| formula | symmetry | case | theory | remark | result | measured |
|---|---|---|---|---|---|---|
| ordered Ba0.75Ca0.25 | Cmmm | - | DFT-LDA | - | density of states within about 0.2 eV of the Fermi level 1.220 states/eV per atom | - |
| Na2In2S3Se | C2 | - | MS0 | - | electron effective mass 0.30 m_e | - |
| In2La3 | Immm | (010) biaxial strain, ε = -3.6% | BLYP | doubtful: it relaxed to a cell whose proportions differ from the given one's by over 8% | volume 34.0 Å³/atom | - |
| ZrHfNbN3 | P3m1 | - | r2SCAN meta-GGA | - | density 9.774 g/cm³; mean distance to the nearest neighbour 2.232 Å; lattice constant a 3.194 Å; lattice constant c 7.781 Å; mean distance from the Hf site to its 6 nearest neighbours 2.236 Å | - |
| Ga4In2AuAgLa2 | C2 | +1.6% equibiaxial strain in (001), other strain components zero | r2SCAN+SOC | - | density of states within about 0.2 eV of the Fermi level 0.291 states/eV per atom | - |
| Y2Ga2AlSb5 | R3m | - | DFT (PBEsol) | without LO-TO splitting | highest zone-center phonon 305 cm-1 | - |
| AlInCuLiTe4 | I-4 | - | optB88-vdW | - | hole mass (harmonic mean over directions) 0.438 m_e; highest zone-centre vibration of the computed cell 383.4 cm⁻¹ | - |
| InLuSi2O7 | C2 | - | DFT-LDA | - | hole mass (harmonic mean over directions) 2.805 m_e | - |
| SnCrO2 | P63/mmc | - | PBEsol+SOC | - | largest spin moment on one atom 2.834 μB; largest orbital moment on one atom, in size 0.036 μB | - |
| InS | I4/mmm | - | rev-vdW-DF2 | - | lowest optical phonon at the zone centre (negative if imaginary) -28.52 cm⁻¹ | - |
| Ga2NAs | R3m | - | WC | - | density of states within about 0.2 eV of the Fermi level 0.142 states/eV per atom | - |
| Ru3Pd3Ge2Si | P-6 | - | DFT (PBEsol) | - | volume 14.3 Å³/atom | - |
| IrGe | P213 | - | HSE06 hybrid DFT | - | Poisson's ratio (Hill average) 0.378; longitudinal speed of sound in a polycrystal 4.595 km/s; transverse speed of sound in a polycrystal 2.036 km/s; elastic Debye temperature 281.7 K | IrGe (orthorhombic MnP-type, Pnma): Debye temperature = 158 K (ceramic, calorimetric, low-temperature specific heat fit below 6 K) |
| Pd5Mn | Cmmm | - | HSE06 hybrid DFT | - | theoretical band gap 0.00 eV | - |
| In2ZnSiO6 | R3 | - | r2SCAN meta-GGA | - | volume 10.6 Å³/atom | - |
| CdZn5S4Se2 | P3m1 | +1.12% shear strain between [11-20] and [1-100] | HSE06 hybrid DFT | without LO-TO splitting | highest zone-center phonon 333 cm-1 | - |
| In4BAs3Sb2 | Cm | - | r2SCAN+D3(BJ)+SOC | doubtful: it includes the strain energy of another functional's geometry | formation energy -0.12 eV/atom | - |
| ZnInAl | P4/nmm | - | DFT (PBEsol) | - | bulk modulus 62 GPa | - |
| A15 PtTa3 | - | - | DFT (PBEsol) | - | density of states within about 0.4 eV of the Fermi level 0.996 states/eV per atom; shear modulus (Hill average) 104.3 GPa; Young's modulus (Hill average) 273.7 GPa; elastic constant C11 464.3 GPa; elastic constant C12 131.9 GPa; elastic constant C44 75.64 GPa | - |
| AuCuRb2C4 | Pmmm | at 1 gigapascals | Hartree-Fock+SOC | without LO-TO splitting | highest zone-center phonon 2263 cm-1 | - |
| TiCaF6 | Fm-3m | - | DFT (PBEsol) | - | Poisson's ratio (Hill average) 0.323 | - |
| Ir2Rh3Al5 | P4/mmm | - | HSE06 hybrid DFT | - | density of states within about 0.2 eV of the Fermi level 0.171 states/eV per atom | - |
| rock salt CdS | - | - | HSE06 hybrid DFT | - | theoretical band gap 0.96 eV | CdS (phase not stated): band gap = 2.4 eV (bulk macrocrystals) |
| AuCu | Pmmn | - | HSE06 hybrid DFT | - | density of states within about 0.2 eV of the Fermi level 0.208 states/eV per atom; mean Fermi velocity 13.40 10⁵ m/s | - |
| GaAg2SrGe | Imm2 | - | r2SCAN meta-GGA | - | density of states within about 0.2 eV of the Fermi level 0.355 states/eV per atom; Drude plasma energy (mean over directions) 4.659 eV; resistivity times mean free path, ρλ (mean over directions) 17.74 10⁻¹⁶ Ω m² | - |
| Mo8Ta | I4/mmm | under +0.75% shear between [001] and [100] | r2SCAN+D3(BJ)-ATM | - | density of states within about 0.2 eV of the Fermi level 0.482 states/eV per atom; energy relative to the unstrained cell 0.283 meV/atom; shear stress 0.781 GPa | - |
| TaSiC2 | R3m | - | DFT (PBEsol) | - | elastic constant C13 109.6 GPa; elastic constant C33 401.3 GPa; elastic constant C44 49.45 GPa; Poisson's ratio (Hill average) 0.308; longitudinal speed of sound in a polycrystal 6.466 km/s; transverse speed of sound in a polycrystal 3.407 km/s | - |
| WVSe2Te2 | P3m1 | - | DFT-LDA | - | density of states within about 0.2 eV of the Fermi level 0.328 states/eV per atom; spin polarisation near the Fermi level -23.55 %; largest spin moment on one atom 0.734 μB | - |
| MgS | P42/mnm | - | optB88-vdW | without LO-TO splitting | highest zone-center phonon 368 cm-1 | MgS (Fm-3m): highest zone-centre phonon = 240 cm⁻¹ (infrared spectroscopy) |
| InCoIrTi | F-43m | - | HSE06 hybrid DFT | - | theoretical band gap 0.00 eV | - |
| MnCo | Pm-3m | - | DFT (PBEsol) | - | density of states within about 0.4 eV of the Fermi level 0.897 states/eV per atom; spin polarisation near the Fermi level 74.48 %; highest zone-centre vibration of the computed cell 319.6 cm⁻¹; largest spin moment on one atom 2.718 μB | - |
| AgNi2V | P4/mmm | - | DFT-LDA | doubtful: it includes the strain energy of another functional's geometry | formation energy 0.01 eV/atom | - |